DFT results

DFT (PBEsol) gives monoclinic KO3Cl (space group P2_1/m, No. 11) a cell volume per atom of 17 A^3/atom. Experimentally, KO3Cl (P21/m) has a volume of 17.05 Å³/atom (diffraction).

OFR2 gives Bi2Ca4AsPO12 (space group Cm, No. 8) a cell volume per atom of 14 A^3/atom.

PET-OMat-S (machine-learned potential) gives AlZrHf5As2 (space group Amm2, No. 38) a cell volume per atom of 20 A^3/atom.

r2SCAN+SOC predicts that In3Sr2Ba (space group P4/mmm, No. 123) has a cell volume per atom of 35 A^3/atom.